First-principles data

* B1 caesium iodide, -3% (001) biaxial strain: PBE+D3(BJ)+SOC lowest optical phonon at the zone centre (negative if imaginary) 57.76 cm⁻¹
* BeCo$_{2}$Ti (space group #225), +2.25% (110) biaxial strain: PBEsol density 6.732 g/cm³, mean distance to the nearest neighbour 2.376 Å, shortest distance from Co to its first shell of neighbours 2.373 Å, longest distance from Co to its first shell of neighbours 2.448 Å, strain normal to the (110) plane -1.689 %
* spinel LiTi2O4 (space group Fd-3m), +3% biaxial strain in the (001) plane: PBEsol density of states within about 0.4 eV of the Fermi level 0.336 states/eV per atom, energy relative to the unstrained cell 11.18 meV/atom, mean in-plane stress, positive in tension 5.526 GPa
* Sn$_{2}$Ba$_{3}$O$_{7}$ (space group #139): optB88-vdW formation energy -2.61 eV per atom
* WTiMo2Te8 (space group Pm): r2SCAN+rVV10 density of states within about 0.4 eV of the Fermi level 0.390 states/eV per atom
* CrYAsS (space group #129): PBEsol calculated band gap 0.00 eV
* cubic perovskite lanthanum titanium trioxide: PBEsol calculated band gap 0.00 eV [experiment: LaTiO3 (Pnma): band gap = 0.2 eV (300 K, optical conductivity)]
* Si$_{4}$GeSn$_{3}$ (space group #35), +0.8% (001) biaxial strain: rev-vdW-DF2 density of states within about 0.2 eV of the Fermi level 0.031 states/eV per atom
* BaCd2P2 (space group P-3m1), -2.4% biaxial strain in the (0001) plane, other dimensions held: CHGNet 0.3.0 (machine-learned potential) energy relative to the unstrained cell 8.920 meV/atom, mean in-plane stress, positive in tension -2.590 GPa
* TiCo (space group #221), lattice parameters set to CoAl values: WC density of states within about 0.2 eV of the Fermi level 1.184 states/eV per atom, mean Fermi velocity 3.637 10⁵ m/s
* WSeTe (space group #186), -1.5% (0001) biaxial strain: PBE+D3(BJ) strain normal to the (0001) plane 0.626 %
* MgZn3O4 (space group P3m1), +1.6% biaxial strain in the (0001) plane: r²SCAN volume 12.0 Å³ per atom
* AlMn$_{2}$Nb (space group #225), -0.5% (001) biaxial strain: PBE density 7.110 g/cm³, mean distance to the nearest neighbour 2.593 Å, shortest distance from Nb to its first shell of neighbours 2.593 Å, longest distance from Nb to its first shell of neighbours 2.593 Å, strain normal to the (001) plane 0.490 %
* ReSTe, 2D sheet, lattice parameters set to NbSTe values: WC (remark: doubtful) net magnetic moment 0.00 μB per atom
* Ga$_{3}$AlO$_{6}$ (space group #146), -1.6% (10-10) biaxial strain: HSE06@PBE calculated smallest direct gap 5.361 eV [experiment: Al0.5Ga1.5O3 (alloy, monoclinic beta, C2/m): band gap = 5.15 eV (film, XPS energy loss onset)]
* AlY$_{3}$O$_{6}$ (space group #148): LAK (remark: doubtful: it includes the strain energy of another functional's geometry) formation energy -3.61 eV per atom